Calculations on zincblende cadmium sulfide [F-43m] (at 3 GPa) with PW91 (remark: doubtful: it includes the strain energy of another functional's geometry) yield an enthalpy difference with respect to wurtzite of 1.94 meV atom⁻¹. With PET-OMat-S (machine-learned potential), we obtain for Zn3MgS2Se2 [Pm] an average volume per atom of 23 Å3/atom. With PBE, we obtain for AlGa2InO6 [R3] (-1% biaxial strain in the (0001) plane) a unit cell dimension a of 5.092 angstrom, a c-axis lattice parameter of 13.75 angstrom, a density of 6.087 g cm⁻³, an average nearest-neighbor distance of 1.943 angstrom, a shortest center-to-vertex distance in the In coordination polyhedron of 2.092 angstrom and a maximum distance from In to its first-shell neighbors of 2.283 angstrom. Calculations on Pt2W3Si4 [C2/m] with WC yield an average DOS within approximately ±0.2 eV of the Fermi level of 0.501 states/eV per atom. Calculations on In2AlScO6 [R3] (+2.4% biaxial strain in the (10-10) plane) with r²SCAN yield an energy relative to the unstrained structure of 11.71 meV atom⁻¹ and a mean in-plane stress σ∥ (positive = tensile) of 7.104 GPa. Calculations on AlCuAu2 [P-6m2] (at 4 GPa) with r²SCAN yield a unit cell dimension a of 2.886 angstrom, a c-axis lattice parameter of 16.88 angstrom, a density of 13.21 g cm⁻³, an average nearest-neighbor distance of 2.594 angstrom and a mean distance d_avg of the 12 nearest atoms from the Au site of 2.846 angstrom. With PET-OMat-S (machine-learned potential), we obtain for Sc2GaBi3 [P-6m2] a C44 of 24.77 GPa and a ν (Hill average) of 0.407. Calculations on YLaF6 [P2/m] with PBE (remark: doubtful) yield an average volume per atom of 17 Å3/atom. With PET-OMat-S (machine-learned potential), we obtain for VNb2HfC4 [R3m] a formation energy per atom of -0.6 eV/atom. With AM05, we obtain for GaAlNAs [P3m1] (+0.75% uniaxial strain along [0001]) a calculated bandgap of 0.0 eV. With PBE, we obtain for SnSiSe4 [P-3m1] (remark: doubtful) a formation energy per atom of 0.3 eV/atom. With PBE+U, we obtain for Sn4Ni2Sr3O14 [C2] a largest single-site spin moment (m_max) of 2.090 μB. Calculations on AlGaInP3 [P3m1] with PBEsol yield an average volume per atom of 22 Å3/atom. With r²SCAN+D4+SOC, we obtain for BiRb6As [P4/mmm] (at 6 GPa) a calculated bandgap of 1.2 eV. Calculations on SnGeSi2O8 [Cmm2] (-1% biaxial strain in the (001) plane) with r²SCAN yield a harmonic mean of the directional hole effective masses of 1.370 m_e, an energy relative to the unstrained structure of 2.962 meV atom⁻¹ and a mean in-plane stress σ∥ (positive = tensile) of -4.721 GPa. Calculations on Ga5In3N4As4 [P3m1] (-1.5% uniaxial strain along [1-100]) with PET-MAD-S 1.6 (machine-learned potential) yield an average volume per atom of 18 Å3/atom. With PBE, we obtain for YMn4C4 [P42/nmc] a magnetic moment per atom of 0.0 Bohr magnetons per atom. With LDA, we obtain for H2TaNbO6 [R3] (remark: doubtful: it includes the strain energy of another functional's geometry) a formation energy per atom of -2.3 eV/atom. With r²SCAN, we obtain for B2 LaMg [Pm-3m] a C44 of 37.51 GPa, a ν (Hill average) of 0.244, a longitudinal sound speed in the polycrystalline material of 3.829 km/s, a vt (polycrystal) of 2.228 km/s and a θD from the mean sound velocity of 233.4 K. Calculations on BaZrAu4Al4 [P4mm] (at 8 GPa) with optB88-vdW yield an average DOS within approximately ±0.2 eV of the Fermi level of 0.507 states/eV per atom. Calculations on IrO2 [P42/mnm] (at 2 GPa) with vdW-DF2 yield an average DOS within approximately ±0.2 eV of the Fermi level of 0.566 states/eV per atom. In experiments on unstrained PbTe (Fm-3m), the highest zone-centre phonon is 31.7 cm⁻¹ (a transverse optical mode, at 300 K). Calculations on rock-salt PbTe [Fm-3m] (+2.4% uniaxial strain along [001]) with PBEsol (remark: without LO-TO splitting) yield a highest optical phonon frequency at Γ of 46 cm^-1. With WC, we obtain for fluorite-type platinum dialuminide [Fm-3m] a lowest zone-center optical phonon frequency (negative if imaginary) of 237.5 cm^-1. Calculations on VTa3S10 [P-4] with PET-MAD-S 1.6 (machine-learned potential) yield a C44 of 24.37 GPa, a ν (Hill average) of 0.217, a longitudinal sound speed in the polycrystalline material of 3.579 km/s, a vt (polycrystal) of 2.151 km/s and a θD from the mean sound velocity of 249.1 K.